DFT results

Compound & Space group & Case & Functional & Result & experimental value \\
\hline
Mg₅As₂O₁₀ & #2 & - & PBE & formation energy from the elements -2.1 eV/atom & - \\
Pb₂O(SO₄) & #12 & - & r2SCAN & volume per atom 16 Å^3/atom & volume = 15.39 Å³/atom (diffraction) \\
GaMo2O6 & P42/mnm & - & PBEsol & net magnetization 0.0 μ_B/atom & - \\
Li2AuTl & F-43m & - & r2SCAN & formation energy from the elements -0.4 eV/atom & - \\
CaAgAuAl₂ & #129 & - & r2SCAN & net magnetization 0.0 μ_B/atom & - \\
Ti₂TcRu & #225 & - & r2SCAN & formation energy from the elements -0.7 eV/atom & - \\
Bi₂Cu₇S₇ & #156 & - & r2SCAN & volume per atom 19 Å^3/atom & - \\
TaNiSi₂ & #63 & - & PBE & calculated density 8.83 g cm⁻³; decomposition energy ΔE_d (compound minus competing phases) 255 meV per atom; atomisation energy per atom 5.81 eV/atom; total density of states (TDOS) at E_F 0.52 per eV per atom & - \\
Cu₂Mg₂Se₂S & #160 & - & HSEsol & formation energy from the elements -0.9 eV/atom & - \\
RbCuHfS₃ & #63 & - & r²SCAN+rVV10 & calculated density 5.35 g cm⁻³; decomposition energy ΔE_d (compound minus competing phases) -111 meV per atom; atomisation energy per atom 4.97 eV/atom & - \\
RbFeCl₄ & #11 & - & r²SCAN+U+rVV10 & formation energy from the elements -1.5 eV/atom & - \\
RbCrF₄ & #123 & - & r²SCAN+U & net magnetization 0.0 μ_B/atom & - \\
Th₂Mn₃Fe & #5 & - & r2SCAN & maximum local moment m_max 3.65 Bohr magnetons; saturation magnetic polarisation J_s 0.00 T; magnitude of the spin polarization at the Fermi level 0.0 %; min(E_non-FM) − E_FM -19 meV per magnetic atom & - \\
Cs₃Mg₂Cl₇ & #139 & - & HSE06 & calculated min. direct gap 6.07 eV; calculated density 3.24 g cm⁻³; decomposition energy ΔE_d (compound minus competing phases) 20 meV per atom & - \\
La2YSe3Cl3 & P-62m & - & PBE & calculated min. direct gap 1.38 eV & - \\
CsTiTaO5 & C2/m & - & r2SCAN & volume per atom 16 Å^3/atom & - \\
Na₂LiSn & #216 & element: Na & PBEsol & sodium binding energy (weakest-bound atom) 0.75 eV; deintercalation potential of the least strongly bound Na atom 0.75 V; V(pristine) − V(with one vacancy) for the most weakly bound Na atom 14.3 Å³; ΔM_tot of the cell on removal of one Na atom 0.00 Bohr magnetons & - \\
GdPd₆Hg & #225 & - & r2SCAN & maximum local moment m_max 7.00 Bohr magnetons; saturation magnetic polarisation J_s 0.00 T; magnitude of the spin polarization at the Fermi level 0.0 %; min(E_non-FM) − E_FM -1 meV per magnetic atom & - \\
Gd₃Nb₂N₆ & #139 & - & r2SCAN & net magnetization 0.0 μ_B/atom & - \\
SrMnO3 & C2/c & - & r²SCAN+U & formation energy from the elements -2.5 eV/atom & - \\
YCuSb₂ & #129 & - & r2SCAN & formation energy from the elements -0.7 eV/atom & - \\
zinc-blende ZnS & #216 & - & r2SCAN & calculated density 4.13 g cm⁻³; decomposition energy ΔE_d (compound minus competing phases) -599 meV per atom; atomisation energy per atom 3.19 eV/atom & density = 4.09 g/cm³ (α, cubic, 293 K), cohesive energy = 3.17 eV per atom (β, 298 K) \\
LiMn₂FeO₄ & #31 & - & r2SCAN & net magnetization 0.6 μ_B/atom & - \\
RuIr2B2 & P63/mmc & - & r2SCAN & calculated density 15.07 g cm⁻³; atomisation energy per atom 6.81 eV/atom; total density of states (TDOS) at E_F 0.57 per eV per atom & - \\